Computed values

1. CSi2O6 [C222]: PBE (remark: doubtful: it includes the strain energy of another functional's geometry) formation energy -1.95 eV atom⁻¹
2. CsAuCuCl3 [Ama2], +1.6% uniaxial strain along [100]: PBE E_strained − E_unstrained 0.321 meV atom⁻¹, uniaxial stress (tension positive) 0.197 GPa
3. InScO3 [R-3c]: MACE-MPA-0+D3(BJ) (machine-learned potential) formation energy -2.65 eV atom⁻¹
4. Zr3NbN4 [P4/mmm]: MACE-MPA-0 (machine-learned potential) volume 12.0 A^3/atom
5. SnSb2Te4, 2D sheet: HSE03 computed smallest direct gap 0.985 eV
6. La2RuVO6 [P4/mmm]: PBE (remark: doubtful) total magnetic moment per atom 0.10 Bohr magnetons per atom
7. BaSrHf2O6 [P4/mmm], +1% [001] uniaxial strain: PBE computed band gap Eg 3.59 eV
8. WSiC2 [P3m1]: PET-OMat-S (machine-learned potential) GH 72.02 GPa, E_Hill 194.9 GPa, c11 338.3 GPa, c12 131.9 GPa, c13 151.3 GPa, c33 475.5 GPa
9. GaCu2InO4 [P2/m]: MACE-MPA-0 (machine-learned potential) volume 12.9 A^3/atom
10. CdZnSn2O6 [R3], -0.8% (0001) biaxial strain: LDA computed smallest direct gap 1.123 eV
11. Au [Fm-3m]: PET-OMAD-S (machine-learned potential) GH 17.33 GPa, E_Hill 50.20 GPa, c11 176.7 GPa, c12 153.3 GPa, c44 22.59 GPa [expt.: shear modulus 27 GPa, Young's modulus 82.7 GPa (fcc), C11 192.44 GPa (single crystal, 296.5 K), C12 161 GPa, C44 42 GPa (fcc, 298 K)]
12. RuNiGe2 [P4/mmm], +3.6% [110]/[001] shear strain: PBEsol density of states N(E) averaged over approximately EF ± 0.2 eV 0.495 states/eV per atom, average band velocity magnitude at EF 4.260 10⁵ m/s, E_strained − E_unstrained 1.909 meV atom⁻¹, σ_shear 1.457 GPa
13. wurtzite aluminum monophosphide, -2.4% (11-20) biaxial strain: GW (G0W0 from LDA) computed band gap Eg 2.26 eV [expt.: unstrained AlP (zincblende, F-43m): band gap 2.43 eV (300 K, indirect)]
14. Hf2ZrVO8 [Pmm2]: MACE-MPA-0 (machine-learned potential) volume 11.1 A^3/atom
15. Ni12HgAl3 [P4/mmm]: r2SCAN total magnetic moment per atom 0.25 Bohr magnetons per atom
16. In2GaN3 [P-3m1], ε_biax = +2.25% in the (10-10) plane, all other strains zero: PET-OMAD-S (machine-learned potential) lowest optical-branch frequency at the BZ center (negative for an imaginary mode) -91.18 cm⁻¹